DFT results

r2SCAN predicts that Ba1 Li1 O8 Ru2 (C2/m) has a theoretical E_CBM − E_VBM in the gapped spin channel of 2.77 eV.
r2SCAN gives Cs2NaFe(CN)6 (P21/c) a Bader volume averaged over Cs sites of 40.3 Å^3, a Bader volume averaged over Na sites of 8.6 Å^3, a Bader volume averaged over Fe sites of 7.8 Å^3, a Bader volume averaged over C sites of 11.1 Å^3 and a Bader volume averaged over N sites of 23.9 Å^3.
In experiments on In2S3 (I41/amd), the bulk modulus is 63 GPa (powder, high-pressure X-ray diffraction). In experiments on In2S3 (spinel, Fd-3m), the pressure slope of the gap is 76 meV/GPa (298 K, indirect gap, optical absorption). r²SCAN+rVV10 gives In2S3 (Imm2) a band gap pressure coefficient of 11.5 meV/GPa, a theoretical volumetric deformation potential of the energy gap of -0.33 eV, a theoretical logarithmic volume derivative of the minimum direct bandgap of -0.12 eV and a bulk modulus of 29.0 GPa.
r2SCAN predicts that C2 Zr3 (C2/m) has a formation enthalpy of -0.88 eV per atom.